LaYO3 (P3m1), +3% biaxial strain in the (0001) plane by GW (G0W0 from PBE) => computed energy gap 5.39 eV
ordered Ga0.5Al0.5P0.25As0.75 (P-4m2), +1% biaxial strain in the (001) plane by DFT-LDA => computed direct gap E_g,dir 0.980 eV
K2ClBr (R-3m), -1% biaxial strain in the (0001) plane by MACE-MPA-0+D3(BJ) (machine-learned potential) => volume 32.8 Å³ per atom
TaLaO4 (Cmc2_1), +1.5% biaxial strain in the (001) plane by GGA-PBE => volume 14.1 Å³ per atom; vs observed: unstrained TaLaO4 (Cmc21): volume 13.63 Å³/atom (diffraction)
CuAgN (P6_3/mmc) by GGA-PBEsol => min. optical phonon freq. at Γ (imag. as negative) 16.43 cm-1
NiPtFe6 (P4/mmm) by WC => magnetization M 2.15 μB per atom
AlIn3PSb3 (R3m) by DFT-LDA => bulk modulus K 53 GPa
YBiCr2O6 (R3), +2.4% biaxial strain in the (0001) plane by GGA-PBE => a-axis length 5.659 Å, c-axis length 13.90 Å, mass per unit volume 6.432 g/cm^3, mean nearest-neighbour (NN) spacing 2.094 Å, minimum first-shell distance around Cr 2.025 Å, longest Cr–neighbour distance in the first coordination sphere 2.129 Å